Simulation summary

PBEsol gives ZrTiSiGe (space group Pm) a formation energy of -0.83 eV/atom.
PBE+D4 gives CuSe (space group P42/mmc) a formation energy of 0.00 eV/atom. Experimentally, CuSe (P63/mmc) has a formation enthalpy of -39.6 kJ/mol (at 298 K, by calorimetry).
LDA predicts that Li5ScN2Te (space group #123) has a formation energy of -0.89 eV/atom.
LDA predicts that ordered Si3.5Ge0.5C3 (space group #44) (remark: doubtful: it includes the strain energy of another functional's geometry) has a formation energy of -0.04 eV/atom.
SevenNet-l3i5 (machine-learned potential) predicts that PdTiGe (space group #129) has a formation energy of -0.50 eV/atom.
MACE-MPA-0 (machine-learned potential) predicts that TaSTe (space group #187) (remark: doubtful: it includes the strain energy of another functional's geometry) has a formation energy of -0.64 eV/atom.
r2SCAN+rVV10 gives SnGe (space group P63/mmc) (remark: doubtful: it includes the strain energy of another functional's geometry) a formation energy of 0.26 eV/atom.
LDA predicts that tetradymite-type Sb2SeTe2 has a formation energy of -0.18 eV/atom.